Simulation summary

[HSE06@PBE] Ca2SnO4 (dicalcium stannate) (Pbam), [100], [010] shear strain component = +3.6%: calculated electronic band gap = 4.45 eV [experiment: unstrained Ca2SnO4 (Pbam): band gap 5.05 eV]
[optB88-vdW] BaCaTi2O6 (Fm-3m), -0.75% (111) biaxial strain (remark: doubtful: the result may have an error that comes from the set-up or the analysis): directionally averaged hole effective mass (harmonic mean) = 1.168 m0
[PBEsol] orthorhombic tridymite (silicon(IV) oxide) (C2221), -0.75% (001) biaxial strain: elastic strain energy = 0.610 meV atom⁻¹, ⟨σ∥⟩ (tension positive) = -0.450 GPa
[PBE+D3(BJ)] wurtzite CdS (P63mc): minimum optical phonon frequency ω_min at the Γ point (imaginary modes negative) = 36.57 cm⁻¹
[PBEsol] Pb2SnTiO6 (R3m): E_f = -1.91 eV/atom
[LDA] Nb2C (niobium hemicarbide) (R-3m): mean density of states in a window of roughly ±0.2 eV centred on EF = 0.721 states/eV per atom, average electron speed at the Fermi level = 3.733 10⁵ m/s
[GLLB-SC] B2 caesium auride, 1 GPa: electron effective mass m* = 0.28 m0
[PBE] ScCr2Si2 (P2/c): mean atomic volume = 14.3 A^3/atom
[PW91] TiN (titanium(III) nitride), lattice fixed to that of TiC (remark: without LO-TO splitting): highest Γ-point phonon frequency = 445 cm⁻¹
[PET-OMAD-S (machine-learned potential)] MgZnSi2O6 (R3), 6 GPa: mean atomic volume = 8.7 A^3/atom
[PBE] SnGe3SeTe3 (Cm), -2% (001) biaxial strain: longest Te–neighbour distance in the first coordination sphere = 3.263 Å, out-of-plane strain normal to (001) = 1.674 %
[MACE-MPA-0+D3(BJ) (machine-learned potential)] NbN (I41md): elastic stiffness coefficient c44 = 179.4 GPa, ν_VRH = 0.305, longitudinal sound velocity vl (polycrystalline) = 8.803 km/s, polycrystalline shear wave velocity = 4.667 km/s, θD from elastic constants = 702.8 K [experiment: NbN (hexagonal epsilon-NbN, P63/mmc): Poisson's ratio 0.272 (ceramic, 300 K, ultrasonic interferometry), longitudinal speed of sound 8.77 km/s (ceramic, 300 K, ultrasonic interferometry), transverse speed of sound 4.91 km/s (ceramic, 300 K, ultrasonic interferometry), Debye temperature 738 K (ceramic, 300 K, from elastic constants, ultrasonic interferometry)]
[PBE+U] Mn3Fe9O16 (Pmm2): cell length a = 6.104 Å, b-axis length = 6.109 Å, c-axis lattice parameter = 8.642 Å
[PBE] In3GaTe4, sheet, +4.5% biaxial strain in its plane (remark: doubtful): directionally averaged hole effective mass (harmonic mean) = 1.101 m0, elastic strain energy = 23.68 meV atom⁻¹
[vdW-DF] Na3LiI4 (P-43m) (remark: without LO-TO splitting): highest Γ-point phonon frequency = 241 cm⁻¹
[GW (G₀W₀@PBE)] H2CdSnO4 (Pm): calculated electronic band gap = 2.63 eV